Calculated properties

When Cr1 F9 Ti2 in C2, No. 5 is calculated with r2SCAN + SOC, the orbital magnetic moment of chromium with spins along [1 0 −0.84] is -0.028 Bohr magnetons, the orbital magnetic moment of titanium with spins along [1 0 −0.84] is -0.015 Bohr magnetons, the orbital moment μL of Cr for b-axis magnetisation is -0.026 Bohr magnetons and the orbital moment μL of Ti for b-axis magnetisation is -0.021 Bohr magnetons.
When Ga5 Pt2 Sc5 in C2/m, No. 12 is calculated with r2SCAN meta-GGA, the Bader partial charge averaged over Sc sites is 1.51 e, the Bader partial charge averaged over Pt sites is -1.87 e and the Bader partial charge averaged over Ga sites is -0.76 e.
We ran r2SCAN+rVV10 on C12H14CoN4O6S2 in P21/c and found that its nitrogen 2p occupation number per atom is 3.0, its barycentre of the filled part of the N 2p band referenced to the valence band edge Ev is -5.58 eV, its hydrogen 1s occupation number per atom is 0.5, its barycentre of the filled part of the H 1s band referenced to the valence band edge Ev is -7.59 eV, its sulfur 3p occupation number per atom is 4.3 and its barycentre of the filled part of the S 3p band referenced to the valence band edge Ev is -2.73 eV.
Experiment gives C8H8O4W (Aea2) a volume of 11.86 Å³/atom (200 K, diffraction). When C8H8O4W in Aea2 is calculated with r2SCAN+rVV10, the cell volume per atom is 11.1 A^3/atom.
We ran r2SCAN+rVV10 on Ca2 La1 Mg1 N1 in P4/mmm, No. 123 and found that its interband imaginary permittivity ε″ at 3 eV is 7.8 and its interband imaginary permittivity ε″ at 5 eV is 3.1.
We ran HSE06 hybrid DFT on Ca1 O4 Re1 in Pbcn, No. 60 and found that its calculated VBM–CBM gap is 1.56 eV.
We ran r2SCAN meta-GGA on B2 K2 O6 Sn1 in R-3m, No. 166 and found that its conduction-band effective mass is 0.48 mₑ.
When Au1 Pr1 Sb2 in P4/nmm, No. 129 is calculated with r2SCAN+rVV10, the interband imaginary permittivity ε″ at 0.5 eV is 20, the interband imaginary permittivity ε″ at 0.75 eV is 24, the interband imaginary permittivity ε″ at 1 eV is 18, the interband imaginary permittivity ε″ at 1.25 eV is 19, the interband imaginary permittivity ε″ at 1.5 eV is 20 and the interband imaginary permittivity ε″ at 2 eV is 23.
When O8 P2 Sn1 Sr1 Zn1 in P-1, No. 2 is calculated with r2SCAN meta-GGA, the compression modulus is 42 GPa.
We ran r2SCAN+rVV10 on Cs2AgHCl6 in P42/mnm and found that its in-plane electron effective mass m*ab is 2.3 mₑ and its me*[001] is 1.1 mₑ.
We ran r2SCAN+rVV10 on Ba2 Pb1 Te3 in Immm, No. 71 and found that its heat of formation is -1.54 eV per atom.
When Ba1 Mn2 Nd2 O7 in I4/mmm, No. 139 is calculated with r2SCAN+U, the wavelength of the reflectance dip is 560 nm and the reflectance at the local minimum of the reflection spectrum is 7 %.